At the SevenNet-l3i5 (machine-learned potential) level, a Pd substitutional on Sn in zeta′-Au5Sn (1 of 4 replaced) shows a substitution energy E_sub of 0.03 eV.
At the HSEsol level, a neutral Ge vacancy defect (site 3 of 3) in La2Pt3InGe4 (P-4m2, No. 115) (30 atoms/cell) shows an electronic density of states near the Fermi level (within about 0.4 eV) of 0.321 states/eV per atom.
According to r2SCAN, a neutral Ga-on-Mn antisite defect in MnGaAlO4 (Cmcm, No. 63) (28 atoms/cell) (remark: not the ground state; doubtful: the moment doesn't fit the electron count, so bands are partly filled on this k-mesh) has a M_tot per cell of 15 μ_B and a largest single-site spin moment (m_max) of 4.411 μ_B.
According to BEEF-vdW, a Si substitutional on Al in Sc4Cu2GaAl (R-3m, No. 166) (1 of 4 replaced) has an electronic density of states near the Fermi level (within about 0.4 eV) of 0.747 states/eV per atom.
According to HSE06, the (100) surface of Mg2HgZn2Se5 (I-4m2) (4.1 Å film) has a surface energy σ of 0.29 J/m2.
At the r2SCAN+rVV10 level, an Ir substitutional on Pt (next to 4 Pt and 8 W) in WPt (Amm2, No. 38) (1 of 18 replaced) shows a substitution energy E_sub of 0.07 eV.
At the SCAN+rVV10 level, a neutral native O interstitial in Lu2O2S (P-3m1, No. 164) (30 atoms/cell) shows a calculated largest eigenvalue gap in the neighborhood of the Fermi level of 2.907 eV and a calculated energy gap between occupied and unoccupied states of 2.907 eV. As measured, undoped Lu2O2S (P-3m1) has a band gap of 4.48 eV (powder, diffuse reflectance).
According to PBEsol+DMFT, a neutral N vacancy defect (site 1 of 3) in LaCoN3 (C2/m, No. 12) (30 atoms/cell) has a highest long-lived on-site d-electron moment in the paramagnetic (PM) phase of 0.844 μ_B and a largest instantaneous d-shell moment m_inst of 1.583 μ_B.
According to SG4, a neutral Ti vacancy defect in TiW2Mo4Al (R-3m, No. 166) (32 atoms/cell) has an electronic density of states near the Fermi level (within about 0.4 eV) of 0.875 states/eV per atom.
At the B3LYP level, a neutral O interstitial in Sr2ScRuO6 (C2/m) (30-atom cell) (remark: not the ground state) shows a calculated largest eigenvalue gap in the neighborhood of the Fermi level of 2.098 eV, a calculated energy gap between occupied and unoccupied states of 2.098 eV, a M_tot per cell of 9 μ_B and a largest single-site spin moment (m_max) of 1.773 μ_B.
According to r2SCAN+rVV10, a S substitutional on O (site 1 of 3) in WO3 (Pbcm, No. 57) (1 of 24 replaced) has a substitution energy E_sub of 3.66 eV.
According to r2SCAN, the (100) surface of MnAuO3 (P21/m, No. 11) (8.9 Å thick) (remark: not the ground state) has a surface energy σ of 1.23 J/m2.
At the r2SCAN level, L21 NbCo2Al shows a magnetic moment of 0.50 μB/atom. Experimentally, NbCo2Al (Fm-3m) has a saturation moment per atom of 0.3375 μB.
At the r2SCAN+rVV10 level, the (001) surface of Tl2CO3 (C2/m, No. 12) (12.8 Å thick) shows a surface energy σ of 0.24 J/m2.
According to r2SCAN, the (010) surface of K2VCl3F (Immm, No. 71) (12.2 Å thick) (remark: not the ground state) has a magnetic moment of 0.43 μB/atom.
According to r2SCAN, Sn2PbP2Se6 (P-3, No. 147) has a mass density of 5.260 g/cm³, an avg. NN distance rNN of 2.476 angstrom, a lattice parameter a of 7.364 angstrom, a unit-cell parameter c of 6.590 angstrom, an average distance between Sn and its 6 nearest neighbours of 3.089 angstrom and an average distance between Pb and its 6 nearest neighbours of 3.058 angstrom.
At the LDA level, the (11-20) surface of SrPdP (P-6m2, No. 187) (8.2 Å thick) (remark: doubtful: it includes the strain energy of another functional's geometry) shows a surface energy σ of 1.25 J/m2.
At the HSE06+D3(BJ) level, a neutral O vacancy defect (site 1 of 9) in MgC5P2H16O9Cl2 (P-1, No. 2) (70 atoms/cell) shows a calculated largest eigenvalue gap in the neighborhood of the Fermi level of 6.183 eV and a calculated energy gap between occupied and unoccupied states of 6.183 eV.
According to GAM, a N substitutional on O (site 1 of 3) in YCrO4F (C2/m, No. 12) (1 of 16 replaced) (remark: doubtful: it includes the strain energy of another functional's geometry) has a substitution energy E_sub of 4.40 eV.
According to r2SCAN+D3(BJ)-ATM, B3N2P (I-4m2, No. 119) has an atomic volume of 7.6 Å³/atom.
At the r2SCAN level, the (001) surface of V11Fe (Immm, No. 71) (6.2 Å thick) shows a calculated band gap of 0.00 eV.
At the MS-B86bl level, the (100) surface of TaNb2Si2 (P4/mbm) (13.4 Å film) shows a work function of 4.11 eV.
At the v2-sregTM level, MoRu2Ni2 (I4mm, No. 107) shows an electronic density of states near the Fermi level (within about 0.2 eV) of 1.183 states/eV per atom.
According to HSE06, the (010) surface of β-RbSiH3 (13.4 Å thick) has a calculated band gap of 3.12 eV.